Calculated properties

compound & symmetry & system & functional & remark & result & measured \\
\hline
Ti$_2$CoPtSi$_2$ & P2$_1$/m, monoclinic & uniaxial strain ε = +3.6% along [100] & DFT (PBEsol) & - & theoretical band gap 0.00 eV & - \\
La$_2$AgInSb$_4$ & P$\bar{4}$m2, tetragonal & - & DFT (r2SCAN) & - & lattice parameter a 4.437 Å; unit cell dimension c 11.46 Å; volumetric mass density 7.270 g/cc; average nearest-neighbor distance 3.151 Å; minimum distance from In to its nearest neighbors 3.072 Å; longest In bond length in the first coordination shell 3.138 Å & - \\
ZnGe2HfO5 & P3m1 & - & DFT-LDA & doubtful: it includes the strain energy of another functional's geometry & E$_{form}$ -1.92 eV atom⁻¹ & - \\
Ti$_2$CdSi & I4/mmm, tetragonal & - & PBE+rVV10L & - & N(E) within ~0.4 eV of E$_F$ 0.764 states/eV per atom & - \\
TaNSe & P2$_1$/c, monoclinic & - & MACE-MPA-0 (machine-learned potential) & - & frequency of the lowest Γ-point optical mode (negative values denote imaginary frequencies) 76.13 cm-1 & - \\
Mo3ReS8 & Imm2 & +2% biaxial strain in the (010) plane & rev-vdW-DF2 & - & mean atomic volume 18.3 Å3/atom & - \\
MnCr$_2$O$_4$ & Fd$\bar{3}$m, cubic & - & HSEsol & - & theoretical band gap 3.61 eV & band gap 2.5 eV (single crystal, 10 K, optical conductivity onset from reflectivity) \\
Zr$_4$Nb$_2$CN$_5$ & Pm, monoclinic & - & DFT (PBEsol) & - & minimum distance from Nb to its nearest neighbors 2.210 Å; longest Nb bond length in the first coordination shell 2.301 Å & - \\